DFT results

SrCa2Al in P4/mmm; HSE; computed band gap 0.0 eV
La3Y2 in R-3m, (10-11) surface, 9.3 Å film; HSEsol; computed band gap 0.0 eV
RbAgZnS2 in No. 67; r2SCANh; computed band gap 2.9 eV; vs expt.: RbAgZnS2 (alloy, I4/mmm): band gap = 2.05 eV (UV-vis diffuse reflectance)
MnCuGa(10-10) surface in No. 194, 10.6 Å thick film; HSE; computed band gap 0.0 eV